Simulation summary

formula & symmetry & case & functional & computed lowest direct band-gap energy E_dir [eV] & lab value \\
\hline
Cd1 Cl6 Cs1 Ga1 & No. 149 & same cell size and shape as CsPbGaCl6 & r2SCAN+SOC & 3.687 & - \\
Br2 Cl6 I3 Sb1 & No. 2 & - & DFT (LDA) & 0.913 & - \\
Pb3 Te5 Zn2 & No. 160 & - & DFT-HSE06 & 1.383 & - \\
N2 Si1 Sr1 & No. 122 & same cell size and shape as SrGeN2 & DFT (LDA) & 3.022 & unstrained N2 Si1 Sr1 (P21/c): optical gap 4.2 eV (roughly, at an unstated temperature) \\